Nb4MoRu in P4/mmm by r2SCAN meta-GGA => V/N 17 A^3/atom
triclinic C$_{20}$H$_{40}$CuN$_{6}$O$_{6}$ in P-1, no. 2 by r2SCAN+rVV10 => V/N 8 A^3/atom
monoclinic Tl$_{2}$Ag$_{2}$CdF$_{6}$ in C2/m, no. 12 by r2SCAN meta-GGA => V/N 18 A^3/atom
MnIn2IO8 in Cmmm by r2SCAN meta-GGA => V/N 12 A^3/atom
tetragonal La$_{5}$AgSn$_{2}$ in I4/mmm, no. 139 by r2SCAN meta-GGA => V/N 31 A^3/atom
orthorhombic Mg$_{3}$ScS$_{4}$ in Cmmm, no. 65 by r2SCAN meta-GGA => V/N 18 A^3/atom
monoclinic C$_{10}$H$_{16}$Br$_{6}$In$_{2}$P$_{2}$ in Pm, no. 6 by r2SCAN+rVV10 => V/N 16 A^3/atom [lab value: volume 16.33 Å³/atom (120 K, diffraction)]
tetragonal Nb$_{4}$NiSi in P4/mcc, no. 124 by r2SCAN meta-GGA => V/N 16 A^3/atom
hexagonal YCo$_{6}$Sn$_{6}$ in P6/mmm, no. 191 by r2SCAN meta-GGA => V/N 17 A^3/atom
tetragonal SrAg$_{2}$GaAl in P4/nmm, no. 129 by r2SCAN meta-GGA => V/N 22 A^3/atom
triclinic Cu$_{2}$AuF$_{6}$ in P-1, no. 2 by r2SCAN meta-GGA => V/N 13 A^3/atom
V2RhIr in P4/mmm by r2SCAN meta-GGA => V/N 14 A^3/atom